Compound & Space group & System & Theory & Remark & Result & experiment \\
\hline
AlCdCuS3 & Cm, No. 8 & - & PET-OMAD-S (machine-learned potential) & without LO-TO splitting & ω_max(Γ) 457 1/cm & - \\
Nb3Zr2Hf2N7 & C2/m, No. 12 & (100) surface, 9.9 Å slab & TM & - & theoretical band gap Eg 0.00 eV & - \\
VSe2 & - & atomically thin sheet & r2SCAN & - & maximum site-projected spin moment 1.125 μ_B & - \\
AlInAg2Te4 & I-4, No. 82 & Au_Ag (site 1 of 2), 1 out of 10 & r2SCAN & - & theoretical largest gap near EF 0.960 eV; theoretical highest occupied to lowest unoccupied eigenvalue gap 0.960 eV & - \\
VTi6Sb2 & P-62m, No. 189 & neutral vanadium antisite on the Sb site, periodic cell with 27 atoms & r2SCAN & - & average outward displacement of the defect's nearest neighbors -0.126 Å; max. displacement of host atoms 0.327 Å & - \\
Ag2HgGeS2Se2 & C2 & - & r2SCANh & - & theoretical largest gap near EF 0.852 eV; theoretical highest occupied to lowest unoccupied eigenvalue gap 0.852 eV & - \\
Au3AgSb & C2/c, No. 15 & - & r2SCAN & - & mean density of states in a window of roughly ±0.4 eV centred on EF 0.320 states/eV per atom & - \\
SnWNbS6 & - & P_S (next to 2 Nb and 1 W) in a sheet, 1 out of 30 & r2SCAN+SOC & - & work function 5.90 eV & - \\
Sr4In2Au6SnGe7 & I-42m & - & optPBE-vdW & - & E_f -0.47 eV per atom & - \\
MoPd5 & P-62m & - & N12 & - & theoretical band gap Eg 0.00 eV & - \\
CaCs2I4 & I4/mmm, No. 139 & - & r2SCAN & - & electron effective mass m* 0.61 mₑ & - \\
grossite Al4CaO7 & - & Ge_O (site 1 of 4), 1 out of 28 & LDA & - & theoretical highest occupied to lowest unoccupied eigenvalue gap 1.434 eV & - \\
GaIn4P4Sb & Imm2, No. 44 & (010) surface, 4.2 Å slab & HISS+SOC & - & theoretical lowest direct band-gap energy E_dir 1.459 eV & - \\
Zn2Cd2S3Se & R3m, No. 160 & (11-20) surface, 6.0 Å slab & r2SCAN+D4 & - & valence band maximum below the vacuum level 6.05 eV & - \\
TiSn3NbS10 & P3m1 & neutral S-on-Sn antisite (site 1 of 3), 45-atom cell & LDA & - & mean density of states in a window of roughly ±0.4 eV centred on EF 0.241 states/eV per atom & - \\
V2HfO7 & Pa-3, No. 205 & Ge_O (next to 2 V), 1 out of 28 & r2SCAN+D3(BJ)-ATM & - & total spin moment per cell 2 μ_B & - \\
ZnAgMg2Ba & I4mm, No. 107 & (100) surface, 4.6 Å slab & MS0 & doubtful: it includes the strain energy of another functional's geometry & surface energy γ 0.67 J/m^2 & - \\
NaAgTa2N4 & I-4 & - & PBEsol & - & total (electronic + ionic) dielectric constant 12.0 & - \\
AgCoRu6 & P4/mmm, No. 123 & Au_Ag, 1 out of 4 & optB86b-vdW & - & mean density of states in a window of roughly ±0.4 eV centred on EF 1.312 states/eV per atom & - \\
CoRhHfSc & F-43m, No. 216 & (110) surface, 6.7 Å slab & HISS & - & spin polarization near the Fermi level 2.71 %; maximum site-projected spin moment 1.766 μ_B & - \\
Hg4MgSeTe4 & Imm2, No. 44 & neutral Se_Hg (site 1 of 4), 30 atoms per supercell, pure elements as reference & OFR2 & doubtful: it includes the strain energy of another functional's geometry & formation enthalpy 1.39 eV & - \\
Ti3Zn2Ga & P4/mmm & (101) surface, 8.1 Å film & PBEsol & - & work function 3.99 eV & - \\
NiRh & I4_1/amd, No. 141 & neutral H_i, periodic cell with 36 atoms & r2SCAN & - & max. displacement of host atoms 0.042 Å & - \\
Sn3O4 & P2_1/c, No. 14 & - & BEEF-vdW & - & directional harmonic mean hole mass ⟨1/mh*⟩⁻¹ 2.573 mₑ & - \\
Zn2KRbP2 & P-3m1, No. 164 & (11-20) surface, 10.1 Å slab & HSE12 & doubtful: it includes the strain energy of another functional's geometry & surface energy γ 0.50 J/m^2 & - \\
Al2Cu5Si & I4/mmm, No. 139 & (100) surface, 7.5 Å slab & PBEsol & doubtful: the cells may differ in a second way, such as a distortion that only some of them made, so their differences needn't come from the stated change & work function 4.41 eV & - \\
AlGa4AsSb4 & R3m, No. 160 & - & r2SCAN & - & a 4.283 Å; length of lattice vector c 52.43 Å & - \\
Ir3Ti2Ca & P4/mmm, No. 123 & - & PBEsol & without LO-TO splitting & ω_max(Γ) 330 1/cm & - \\
CoFeLa2O6 & R-3, No. 148 & (11-20) surface, 5.4 Å slab & HSE12 & - & magnetic moment per atom 0.70 μ_B/atom & - \\
HfPbO3 & P-1, No. 2 & N_O (next to 3 Hf), 1 out of 18 & r2SCAN & - & theoretical largest gap near EF 2.467 eV; theoretical highest occupied to lowest unoccupied eigenvalue gap 0.000 eV & undoped HfPbO3 (perovskite, Pbam): band gap 3.4 eV (optical measurement) \\
Al6MoZr & P4/mmm, No. 123 & Hf_Zr, 1 out of 4 & r2SCAN+SOC & - & energy of substitution 0.29 eV & - \\
Ta8Nb2C5 & P-1 & - & PBEsol & - & mean density of states in a window of roughly ±0.4 eV centred on EF 0.323 states/eV per atom & - \\